Simulation summary

crystal; symmetry; system; measured; functional; result
Mn2PtIn; F-43m; -; -; MACE-MPA-0 (machine-learned potential); mean atomic volume 16.0 Å³/atom
Rb2SnH5F; I4mm; uniaxial [100] strain of +2.25%, laterally clamped; -; DD-r2SCANH; "computed direct band gap 4.766 eV; 50th-percentile optical transition energy 10.40 eV"
Ca2Sc2O5; C2/m; -; -; MACE-MPA-0 (machine-learned potential); mean atomic volume 13.3 Å³/atom
Be3Zn3S4Te2; P3m1; -; -; BEEF-vdW; mean atomic volume 20.3 Å³/atom
Ga; R-3m; (0001) biaxial strain, ε = -2.25%; -; PBEsol; "density of electronic states g(E) within roughly 0.4 eV on either side of the Fermi level 0.261 states/eV per atom; average in-plane stress (σxx + σyy)/2 (tensile > 0) -2.789 GPa"
Y2InGa2N5; I4mm; -; -; HSE06; "computed direct band gap 1.471 eV; 50th-percentile optical transition energy 6.185 eV"
H4CuO2Cl2; Pmna; -; volume = 12.34 Å³/atom (diffraction); PET-OMat-S+D3(BJ) (machine-learned potential); mean atomic volume 11.8 Å³/atom
Sr2PtAl; R3m; (0001) biaxial strain, ε = -1.2%; -; mBEEF; "density of electronic states g(E) within roughly 0.2 eV on either side of the Fermi level 0.766 states/eV per atom; mean Fermi speed 4.321 10⁵ m/s; strain-induced change in total energy 2.674 meV atom⁻¹; average in-plane stress (σxx + σyy)/2 (tensile > 0) -0.973 GPa"